First-principles data

[GGA-PBEsol] orthorhombic PbZrO3 (lead zirconium oxide) in Amm2, +1% isotropic strain within the (001) plane: mean atomic volume = 14.6 A^3/atom; vs measured: unstrained PbZrO3 (Amm2): volume = 14.36 Å³/atom (diffraction)
[LAK] tetragonal IrAg2CuAl2 in P-4m2, P = 4 GPa: DOS within ~0.2 eV of E_F = 0.300 states/eV per atom
[PBE+D3(BJ)] monoclinic HfNbSn2Se8 in Cm, using the HfNbSn2S8 cell parameters: DOS within ~0.4 eV of E_F = 0.296 states/eV per atom
[r²SCAN] orthorhombic Zr2GaBi in Amm2: theoretical bandgap = 0.00 eV
[HSE] Si2N2O in Cmc21, -3% biaxial strain in the (010) plane: theoretical bandgap = 7.11 eV
[rVV10] orthorhombic WMo3Se2Te6 in Imm2: theoretical bandgap = 0.71 eV
[HSE] Si (silicon): theoretical bandgap = 1.19 eV; vs measured: band gap = 1.12 eV (cubic, 298 K)
[PBE+D3(BJ)] trigonal Ge3S2Se4 in P3m1 (remark: doubtful): DOS within ~0.2 eV of E_F = 0.190 states/eV per atom
[SevenNet-l3i5+D3(BJ) (machine-learned potential)] In2GaAlO6 in Cm: G_VRH = 50.14 GPa, Hill Young's modulus E_H = 136.3 GPa, Poisson's ratio (Hill) = 0.359, longitudinal sound velocity v_l (polycrystalline) = 6.219 km/s, polycrystalline shear wave velocity = 2.913 km/s, Debye temperature derived from elastic moduli = 428.0 K
[PET-OMAD-S (machine-learned potential)] monoclinic NbTi3Si3Ge in Pm, +2% strain applied along the [100] axis: mean atomic volume = 15.0 A^3/atom
[PET-OMAD-S (machine-learned potential)] CdTe (cadmium telluride), +1.5% biaxial (001) strain at constant perpendicular cell length: elastic strain energy = 4.087 meV/atom, mean in-plane stress σ_∥ (positive = tensile) = 1.238 GPa
[PET-OMat-S+D3(BJ) (machine-learned potential)] trigonal YScAlN3 in P3m1, +1.6% strain applied along the [1-100] axis: elastic strain energy = 2.320 meV/atom, uniaxial stress (tension positive) = 4.074 GPa